First-principles data

| Formula | Symmetry | Case | measured | Method | Remark | Result |
|---|---|---|---|---|---|---|
| RuCo2Ni2Si10 | R3m | +3.6% biaxial strain in the (0001) plane, other dimensions held | - | PET-OMat-S (machine-learned potential) | - | energy difference ΔE with respect to the unstrained lattice 32.17 meV/atom; mean biaxial stress (tension positive) 9.930 GPa |
| cubic CoPt | Pm-3m, no. 221 | - | CoPt (P4/mmm): volume = 13.34 Å³/atom (diffraction) | LAK | - | volume 15 Å³ per atom |
| LaCrGe3 | P63/mmc | -2% biaxial strain in the (0001) plane | - | CHGNet 0.3.0 (machine-learned potential) | - | energy difference ΔE with respect to the unstrained lattice 5.324 meV/atom; mean biaxial stress (tension positive) -2.192 GPa |
| orthorhombic TiSi (titanium monosilicide) | Cmmm, no. 65 | +2% (100) biaxial strain | - | PBEsol | doubtful | energy difference ΔE with respect to the unstrained lattice 6.868 meV/atom |
| tetragonal Pb2HfTiO6 | P4/mmm, no. 123 | - | - | PBE | doubtful | electron effective mass 0.75 m0 |
| trigonal AlB3N2P2 | P3m1, no. 156 | pressure: 1 GPa | - | PBE+D3(BJ) | - | (V − V_0)/V_0 -0.935 % |
| cubic perovskite cesium calcium fluoride | - | - | a = 4.52 Å (perovskite) | PBEsol | - | lattice parameter a 4.491 Å; density ρ 4.216 g/cm³; ⟨d_NN⟩ 2.432 Å |
| trigonal HgZnSe2 | P3m1, no. 156 | - | - | PET-OMat-S (machine-learned potential) | - | bulk elastic modulus 48 GPa |
| monoclinic In3GaN3As | Pm, no. 6 | - | - | PBEsol | - | theoretical band gap 0.0 eV |
| NbTi3Si4 | Pmmm | - | - | LDA | - | mean density of states in a window of roughly ±0.2 eV centred on E_F 0.624 states/eV per atom |
| monoclinic Ge2SSe | P2_1/m, no. 11 | - | - | LDA | - | electron effective mass 0.18 m0 |
| AlN (aluminum nitride) | - | ε_[11-20] = -0.75%, uniaxial | AlN (F-43m): highest zone-centre phonon = 646 cm⁻¹ (film, infrared spectroscopic ellipsometry) | PBE | without LO-TO splitting | highest phonon wavenumber at q = 0 (without LO–TO splitting) 710 cm-1 |